DFT-PBEsol run on GaInCu2Se2Te2 in C2, -3% biaxial strain in the (001) plane finished: strain energy E_s = 15.19 meV atom⁻¹, half-trace of the in-plane stress tensor (compression negative) = -3.217 GPa
DFT-PBEsol run on NaKCs2OAt2 in Immm finished: highest Γ-point phonon frequency of the simulation cell = 268.5 1/cm, Hill shear modulus = 4.20 GPa, Hill Young's modulus E_H = 11.38 GPa, Poisson's ratio (Voigt–Reuss–Hill average) = 0.355, polycrystalline longitudinal elastic wave velocity v_l = 1.990 km/s, v_t (polycrystal) = 0.945 km/s
revPBE0 run on Au2BeSiTe4 in I-4 finished: calculated smallest direct gap = 1.645 eV
DFT-PBEsol run on zirconium orthogermanate in C2221 finished: cell volume per atom = 25.6 Å^3/atom; vs experimental value: ZrGeO4 (I41/a): volume 10.41 Å³/atom (diffraction)
DFT (r2SCAN) run on NiCuAl2 in I-4m2 finished: enthalpy of formation = -0.39 eV atom⁻¹
DFT (r2SCAN) run on Rb4GaBr5 in I4 finished: minimum optical phonon frequency ω_min at the Γ point (imaginary modes negative) = 29.44 1/cm
r2SCAN0 run on Ti2Ge5C7 in R3m, +2.4% biaxial strain in the (0001) plane, other dimensions held finished: calculated smallest direct gap = 3.211 eV
DFT-PBEsol run on Mo3VN4 in P-3m1 finished: enthalpy of formation = -0.77 eV atom⁻¹
MACE-MPA-0 (machine-learned potential) run on Ta4W5 in C2/m (remark: without LO-TO splitting) finished: highest Γ-point phonon frequency = 186 1/cm
DFT (LDA) run on Nb4Ru in I4/m finished: DOS within ~0.2 eV of E_F = 0.678 states/eV per atom
rev-vdW-DF2 run on silver metaborate in I-42d (remark: doubtful) finished: hole conductivity effective mass (directional harmonic mean) = 2.362 m_e
DFT (r2SCAN) run on MgBaB2O5 in C2, +0.5% biaxial strain in the (100) plane (remark: without LO-TO splitting) finished: highest Γ-point phonon frequency = 1374 1/cm